DFT (LDA) predicts that ordered Zr$_{0.5}$Ti$_{0.5}$Si$_{0.5}$Ge$_{0.5}$ in Pmm2, #25 has a density of states within about 0.2 eV of the Fermi level of 0.513 states/eV per atom.
LDA (VWN) gives W in Fm-3m a density of states within about 0.2 eV of the Fermi level of 1.250 states/eV per atom and a mean Fermi velocity of 5.044 10⁵ m/s.
HSEsol gives gallium phosphide (lattice fixed to that of GaAs) a theoretical smallest direct gap of 1.724 eV. Experimentally, unstrained GaP (F-43m) has a smallest direct gap of 2.78 eV (298 K, at zone centre).
DFT-r2SCAN gives ordered W$_{0.75}$Mo$_{0.25}$Si$_2$ in P2/m, #10 (+3% isotropic strain within the (010) plane) a density of states within about 0.4 eV of the Fermi level of 0.120 states/eV per atom, an energy relative to the unstrained cell of 40.55 meV/atom and a mean in-plane stress, positive in tension of 15.04 GPa.
HSE06@PBE gives GaAl2N3 in Immm (-1% biaxial strain in the (001) plane) a theoretical smallest direct gap of 3.922 eV. When GaAl2N3 (alloy, P63mc) is measured, the band gap is 4.87 eV (film, optical transmittance and reflectance).
AM05 gives TiTaN$_2$ (titanium tantalum nitride) in P4/mmm, #123 (+2% isotropic strain within the (001) plane) a density of states within about 0.2 eV of the Fermi level of 0.452 states/eV per atom and a mean in-plane stress, positive in tension of 14.29 GPa.
DFT-HSE06 predicts that a two-dimensional crystal of lead selenide (uniaxial strain of +0.5% in the sheet plane, transverse to the shortest primitive vector) has an ionization energy of 4.7 eV.
RPBE gives wurtzite InAs in P63mc (remark: doubtful) an elastic constant C44 of 19.93 GPa, a Poisson's ratio (Hill average) of 0.275, a Vickers hardness (empirical estimate) of 3.572 GPa, a longitudinal speed of sound in a polycrystal of 3.831 km/s, a transverse speed of sound in a polycrystal of 2.135 km/s and an elastic Debye temperature of 226.9 K. When InAs (F-43m) is measured, the Poisson's ratio is 0.282 (isotropic average of measured elastic constants), the microindentation hardness is 380 kgf/mm², or 3.73 GPa, the longitudinal speed of sound is 4.35 km/s, the transverse speed of sound is 2.35 km/s and the Debye temperature is 249 K (bulk value).
GLLB-SC gives hexagonal InGaO$_3$ in P6$_3$/mmc, #194 (-4.5% isotropic strain within the (11-20) plane) an electron effective mass of 0.28 electron masses.
DFT-PBEsol gives half-Heusler ZrCoBi a static dielectric constant of 29.
DFT-PBE gives B2 LiHg a bulk modulus of 32 GPa.
DFT-PBEsol gives Fe2GaO4 in Imma (-0.5% biaxial strain in the (100) plane) a largest spin moment on one atom of 3.570 μB, an energy relative to the unstrained cell of 0.585 meV/atom and a mean in-plane stress, positive in tension of -1.525 GPa.
MACE-MPA-0 (machine-learned potential) gives gallium antimonide a formation energy of -0.2 eV per atom. In experiments on it, the formation enthalpy is -41.86 kJ/mol, or -0.2169 eV/atom (298 K).
CHGNet 0.3.0 (machine-learned potential) predicts that 4H-germanium (+1.5% isotropic strain within the (0001) plane) has a volume of 24 Å³ per atom. When unstrained Ge (Fd-3m) is measured, the volume is 22.64 Å³/atom (298 K, diffraction).
DFT-PBE gives GaTa in Cmmm (+3% uniaxial strain along [010]) a volume of 17 Å³ per atom.
rev-vdW-DF2 gives HfTaC$_2$ (hafnium tantalum carbide) in P2/m, #10 (P4/mmm-ordered) (remark: doubtful: it includes the strain energy of another functional's geometry) an energy relative to the Pm order of 15.52 meV/atom.
DFT-PBE gives BaSrCrBiSe$_6$ in F-43m, #216 a magnetic moment of 0.2 μB per atom.
DFT-PBE gives Mo4Mn9As in P63/mmc a formation energy of 0.4 eV per atom.
r2SCAN+D3(BJ) predicts that TlGaSSe in P-6m2, #187 (remark: doubtful: the gap is so narrow that the bands may be inverted) has a hole mass (harmonic mean over directions) of 0.117 m_e.
Tersoff (force field) gives Ge$_3$Si$_{11}$ in Imm2, #44 a volume of 21 Å³ per atom.
SevenNet-l3i5 (machine-learned potential) gives MgCdZnO$_3$ (magnesium cadmium zinc oxide) in P-3m1, #164 (-1% isotropic strain within the (11-20) plane) a volume of 11 Å³ per atom.
SevenNet-l3i5 (machine-learned potential) predicts that Li$_2$Cu$_2$NCl in Immm, #71 (+0.5% isotropic strain within the (010) plane) has an energy relative to the unstrained cell of 0.163 meV/atom and a mean in-plane stress, positive in tension of 0.325 GPa.
DFT-PBEsol gives tetragonal GeScInSe₄ in I-4m2 a formation energy of -0.7 eV per atom.
DFT-r2SCAN predicts that TaNSe in P2$_1$/c, #14 has a formation energy of -0.8 eV per atom.
MACE-MPA-0 (machine-learned potential) predicts that yttrium scandate in R-3c, #167 (at 1.5 gigapascals) has a volume of 13 Å³ per atom.
DFT-PBE predicts that TaWO$_4$ (tantalum tungsten oxide) in Cmmm, #65 has a density of 10.16 g/cm³, a mean distance to the nearest neighbour of 2.010 Å, a lattice constant a of 7.065 Å, a lattice constant b of 7.105 Å, a lattice constant c of 2.791 Å and a mean distance from the W site to its 6 nearest neighbours of 2.040 Å.
PBE+D3(BJ) predicts that Al4TeSe2S in P3m1 (+0.75% shear strain between [1-100] and [11-20]) (remark: doubtful) has an electron effective mass of 0.45 electron masses.
Stillinger-Weber (force field) predicts that ordered CdS$_{0.75}$Se$_{0.25}$ in P-43m, #215 (-1% axial strain in the [110] direction) has a volume of 25 Å³ per atom.
DFT (LDA) predicts that CsPbBrCl2 in P4/mmm (-2% biaxial strain in the (100) plane) has an electron effective mass of 0.15 electron masses.
DFT-PBEsol predicts that a sheet of TaWSe4 has a density of states within about 0.2 eV of the Fermi level of 0.556 states/eV per atom.
DFT-PBEsol gives LiBaH3 in Pm-3m a volume of 12 Å³ per atom.
DFT-PBE gives the Cu-Al compound CuAl in P-6m2, #187 ([0001] axis strained by -2.25%, remaining dimensions unchanged) a theoretical band gap of 0.0 eV. Experiment gives unstrained CuAl (body-centered orthorhombic) a band gap of 0 eV (metallic, no gap).